When Cs2Ni3Se4 in Fmmm is calculated with HSE06, the theoretical maximum gap around the Fermi energy is 2.189 eV and the theoretical occupied-unoccupied gap is 2.189 eV.
When a (11-20)-oriented ordered Mg0.5Zn0.5O surface in P3m1, No. 156 (8.2 Å film) is calculated with LDA (remark: doubtful: it includes the strain energy of another functional's geometry), the specific surface energy is 1.3 J/m^2.
We ran PET-OMat-S (machine-learned potential) on HfTi2N3 in I4/mmm and found that its cell volume per atom is 10 Å^3/atom.
We ran PBE on face-centered cubic Ag and found that its cell volume per atom is 18 Å^3/atom. Measurements on it find a volume of 16.87 Å³/atom (diffraction).
We ran WC on ordered Cd0.5Hg0.5Se in P-4m2, No. 115 and found that its cell volume per atom is 29 Å^3/atom.
We ran PBE on a neutral N vacancy (site 2 of 8) in ordered Ge0.5Si2.5N4 in Pm, No. 6 (28-atom cell) and found that its maximum site-projected spin moment is 0.210 μ_B.
When HfZrNb2O8 in Pm is calculated with WC (remark: doubtful), the density of states within about 0.4 eV of the Fermi energy is 0.424 states/eV per atom.
When Sn3Ge6SeS5Te3 in P31m, No. 157 is calculated with LDA (remark: doubtful: it includes the strain energy of another functional's geometry), the SnGe2Se2Te–SnGe2S2Te mixing energy (P3m1 endmembers as reference) is 0.034 meV per atom.
We ran r2SCAN on the (001) surface of WMo in Imma (18.0 Å film) and found that its specific surface energy is 3.3 J/m^2.
We ran r2SCAN on In2Ag3 in R-3m, No. 166 and found that its cell volume per atom is 20 Å^3/atom.
We ran r2SCANh on AlGa3In2P6 in Cm, No. 8 and found that its theoretical maximum gap around the Fermi energy is 1.850 eV and its theoretical occupied-unoccupied gap is 1.850 eV.
We ran optB86b-vdW on a 2D sheet of SnO in Pmn21, No. 31 (1 layer) and found that its theoretical minimum direct energy gap is 2.874 eV. In experiments on bulk SnO (P4/nmm), the smallest direct gap is 2.5 eV.